Computed values

Task: estimate the PBEsol result for NaTbTl4Pb2 (I4/mmm).
Answer: volume 27 Å³/atom

Task: estimate the r²SCAN+rVV10 result for CaF2 (Fm-3m).
Answer: volume 13 Å³/atom
In the lab, it shows a volume of 13.50 Å³/atom (100 K, diffraction).